Computed values

1. tetragonal AsGaO2S (P4mm, #99): HSE06+D3 computed bandgap 1.8 eV
2. trigonal LiAlS2 (P3m1, #156): HSE06 computed bandgap 3.8 eV
3. rhombohedral Mo2TaVC4 (R-3m, #166), constrained to the Ti2TaVC4 lattice: HSE06 computed bandgap 0.0 eV
4. orthorhombic Zr2NbVN4 (Pmm2, #25): WC computed bandgap 0.0 eV
5. orthorhombic Al4CS2O2 (Cmc21, #36): r2SCAN computed bandgap 2.1 eV
6. tetragonal YMn2Ga2C (P4/mmm, #123): WC computed bandgap 0.0 eV
7. trigonal Ga4B2PSb5 (P3m1, #156): r2SCAN0 (remark: doubtful) computed bandgap 1.0 eV
8. tetragonal MgAg2SiSe4 (I-42m, #121), uniaxial strain ε = +3% along [001]: HSE06 computed bandgap 1.7 eV
9. tetragonal MnTlAl2 (I4/mmm, #139): HISS (remark: not the ground state) computed bandgap 0.0 eV
10. Mg2SeTe (R3m), -1.2% biaxial strain in the (0001) plane: HSE12 computed bandgap 2.8 eV
11. Ba3V2O8 (R-3m), at 4 GPa: HSE06 computed bandgap 5.5 eV [experiment: Ba3V2O8 (rhombohedral, R-3m) at ambient pressure: optical gap 4.0 eV (fundamental absorption boundary, optical absorption)]
12. rhombohedral PdCdF6 (R-3, #148): evGW0@r2SCAN computed bandgap 5.6 eV
13. hexagonal ScPtGa (P-62m, #189): HISS+SOC computed bandgap 0.0 eV
14. rhombohedral Mg3N2 (R-3c, #167), uniaxial strain ε = -0.5% along [0001]: HSE06 computed bandgap 2.3 eV [experiment: unstrained Mg3N2 (Ia-3): band gap 2.8 eV]
15. orthorhombic BaTi2O5 (Pmmn, #59): GW (G0W0@HSE06) computed bandgap 6.0 eV [experiment: BaTi2O5 (C2): band gap 3.4 eV (single crystal, optical absorption edge)]
16. CdHg6Te7 (R3m), on the lattice of MgHg6Te7: HISS computed bandgap 0.4 eV
17. monoclinic Fe9Ge (C2/m, #12): PBEsol+DMFT computed bandgap 0.0 eV
18. orthorhombic SrCa3Te4 (Cmmm, #65): v2-sregTM computed bandgap 1.8 eV
19. La3Ge (I4/mmm), on the lattice of La3Sn: r2SCAN computed bandgap 0.0 eV
20. orthorhombic TaRh2 (Cmmm, #65), (001) biaxial strain, ε = -1.6%: r2SCAN computed bandgap 0.0 eV
21. cubic LuNi4Ga (F-43m, #216): rMS-RPBEl computed bandgap 0.0 eV
22. BaBi2S4 (Cmcm): HSE06 computed bandgap 1.5 eV
23. SnGe2Si3N8 (R-3m): vdW-DF3-opt1 computed bandgap 1.9 eV
24. trigonal BiSbSSe2 (P3m1, #156), constrained to the InSbSSe2 lattice: GW (G0W0@r2SCAN) computed bandgap 0.3 eV